Crystal & Symmetry & Case & measured & Functional & Remark & Result \\
\hline
rock-salt lithium chloride & #225 & -2% biaxial strain in the (001) plane & unstrained LiCl (Fm-3m): band gap 9.4 eV & GW (G₀W₀@LDA) & - & calculated direct gap E$_{g}$,dir 9.268 eV \\
Ga$_{3}$YN$_{4}$ & #215 & - & - & PBEsol & - & bulk modulus K 158 GPa \\
PbFCl-type lanthanum oxychloride & - & - & - & PBE+D3(BJ) & - & average electron effective mass 0.89 m_e \\
Ga$_{5}$AlAs$_{6}$ & #156 & +1.6% uniaxial strain along [1-100] & - & PBE & - & cell volume per atom 24.1 Å3/atom \\
CoCuSn$_{2}$ & #164 & - & - & PBEsol & - & ΔE$_{f}$ -0.08 eV/atom \\
aluminium tantalate & #65 & +5.4% shear strain between [100] and [001] & - & WC & - & lowest zone-center optical phonon frequency (negative if imaginary) 97.15 cm⁻¹ \\
zinc metastannate & #155 & at 2.5 GPa & - & PBEsol & - & lattice parameter a 5.256 Å; cell length c 14.13 Å; volumetric mass density 6.837 g/cm³; mean nearest-neighbour distance 2.024 Å; shortest O–neighbor distance in the first coordination shell 2.014 Å; distance from O to its farthest first-shell neighbor 2.256 Å \\
SnPb$_{2}$SiGe$_{4}$ & #38 & -0.75% biaxial strain in the (010) plane & - & LDA & - & E$_{strain}$ 1.134 meV per atom; avg. in-plane stress (+ = tension) -0.912 GPa \\
HfPtS4 & P2/m & +1.5% uniaxial strain along [100] & - & PBE+D3(BJ) & - & average electron effective mass 0.43 m_e \\
In3PAs2 & C2 & C2 order with 56% unlike pairs & - & r²SCAN+D3(BJ) & doubtful: it includes the strain energy of another functional's geometry & ΔE$_{f}$ -0.37 eV/atom \\
anatase titania & - & +2% biaxial strain in the (001) plane, other dimensions held & - & Buckingham (force field) & - & E$_{strain}$ 13.83 meV per atom; avg. in-plane stress (+ = tension) 9.163 GPa \\
SnGeO4 & I41/a & - & - & PBE & - & volumetric mass density 6.548 g/cm³; mean nearest-neighbour distance 1.860 Å; lattice parameter a 4.864 Å; cell length c 10.95 Å; mean distance d$_{avg}$ of the 8 nearest atoms from the Sn site 2.228 Å \\